formula & symmetry & functional & remark & net magnetization [μB/atom] & experiment \\
\hline
orthorhombic perovskite FeTbO$_{3}$ & - & revPBE & in its own antiferromagnetic order; 4f moments left out & 0.00 & - \\
Ru$_{4}$LaP$_{12}$ & Im$\bar{3}$, no. 204 & r2SCAN+D4 & - & 0.00 & - \\
FeErO$_{3}$ orthoferrite & - & r2SCANh & in its own antiferromagnetic order; 4f moments left out & 0.00 & - \\
A15 V3Si & Pm-3n & r2SCAN+rVV10 & - & 0.18 & - \\
inverse Heusler GaCoFe$_{2}$ & - & rVV10 & - & 1.27 & GaCoFe2 (L2_1, Fm-3m): saturation moment per atom = 1.27 μB \\
AuEuSb & P6$_{3}$/mmc, no. 194 & LAK & - & 2.33 & saturation moment per atom = 2.273 μB (single crystal, in a saturating field, in the basal plane, Isothermal magnetization at 2 K) \\
CrB & Cmcm, no. 63 & HSEsol & in its own antiferromagnetic order & 0.00 & - \\
NaCl-type GdAs & - & revPBE+D3 & - & 3.50 & - \\
Zr$_{5}$Ge$_{3}$ & P6$_{3}$/mcm, no. 193 & MS2 & - & 0.00 & - \\
B2 AlRu & Pm$\bar{3}$m, no. 221 & DFT-HSE06 & - & 0.10 & - \\
orthorhombic LaFeO3 & Pnma & r2SCAN0 & in its own antiferromagnetic order & 0.00 & saturation moment per atom = 0.0088 μB (orthorhombic perovskite, single crystal, in a saturating field, weak ferromagnetic moment of canted antiferromagnet) \\
ilmenite TiNiO$_{3}$ & - & rVV10 & in its own antiferromagnetic order & 0.00 & saturation moment per atom = 0.446 μB (in a saturating field, 1.5 K, pulsed-field magnetisation) \\
β-MnS & F$\bar{4}$3m, no. 216 & rVV10 & in its own antiferromagnetic order & 0.00 & - \\
C40 TaSi$_{2}$ & - & RPBE & - & 0.00 & - \\
FeHoO$_{3}$ & Pnma, no. 62 & r2SCANh & in its own antiferromagnetic order; 4f moments left out & 0.00 & saturation moment per atom = 0.0082 μB (orthoferrite, in a saturating field, weak ferromagnetic moment of canted antiferromagnet) \\
calcite-type FeBO$_{3}$ & - & PBE0 & in its own antiferromagnetic order & 0.00 & - \\